r²SCAN+rVV10 run on CsCd4As3 (No. 123) finished: ρ_calc = 6.14 g/cm^3, E_coh = 2.27 eV/atom
r²SCAN+U run on Na2UF6 (No. 162) finished: average volume per atom = 15.2 Å³ per atom; vs measured: Na2UF6 (P3): volume = 13.01 Å³/atom (diffraction)
r2SCAN run on LiNi2Sn (No. 221) finished: heat of formation = -0.03 eV/atom
HSE06 run on calcium silicon nitride (No. 33) finished: heat of formation = -1.28 eV/atom
r²SCAN+U run on Mn2TiMoO6 (No. 1) finished: maximum atomic magnetic moment μ_max = 4.14 μB, spontaneous magnetization = 0.00 T, lowest energy among non-FM spin configurations, referenced to FM = -42 meV per magnetic atom
r²SCAN+rVV10 run on vanadia (No. 12) finished: ρ_calc = 3.24 g/cm^3, formation energy with respect to competing phases = 36 meV/atom, E_coh = 5.91 eV/atom; vs measured: V2O5 (Pmmn): cohesive energy = 5.68 eV per atom (atomization enthalpy at 298 K, from measured heats, thermochemical cycle); V2O5 (rhombic, Pmmn): density = 3.357 g/cm³ (291 K)
RPBE run on MgNiF6 (No. 148), compare: mixture finished: RPBE equilibrium volume = 12.79 Å³ per atom, formation energy computed using the RPBE functional = -2.108 eV/atom
r2SCAN run on RbSrPaO4 (No. 107) finished: ρ_calc = 6.08 g/cm^3, E_coh = 6.08 eV/atom
r²SCAN+U run on Pb8BeMn8O11(BO3)7 (No. 1) finished: heat of formation = -2.11 eV/atom
HSEsol run on RbAg4Br5 (No. 216) finished: calculated min. direct gap = 2.18 eV, ρ_calc = 4.60 g/cm^3, formation energy with respect to competing phases = 120 meV/atom
r²SCAN+rVV10 run on NaRu4P4 (P4/mmm) finished: net magnetization = 0.00 μ_B/atom
r²SCANh run on double perovskite Ba2ScNbO6 (No. 225) finished: heat of formation = -3.44 eV/atom
HSE06 run on Ca2CdSb2 (No. 36) finished: average volume per atom = 30.1 Å³ per atom; vs measured: Ca2CdSb2 (Pnma): volume = 29.25 Å³/atom (120 K, diffraction)
r²SCAN+U run on GaVF3 (No. 160) finished: maximum atomic magnetic moment μ_max = 2.27 μB, spontaneous magnetization = 0.00 T, lowest energy among non-FM spin configurations, referenced to FM = -17 meV per magnetic atom
r²SCAN+rVV10 run on BaRhN (P63/mmc) finished: calculated energy gap = 0.00 eV
r²SCAN+rVV10 run on K2CaCrCl6 (No. 2) finished: maximum atomic magnetic moment μ_max = 3.39 μB, spontaneous magnetization = 0.00 T, lowest energy among non-FM spin configurations, referenced to FM = -6 meV per magnetic atom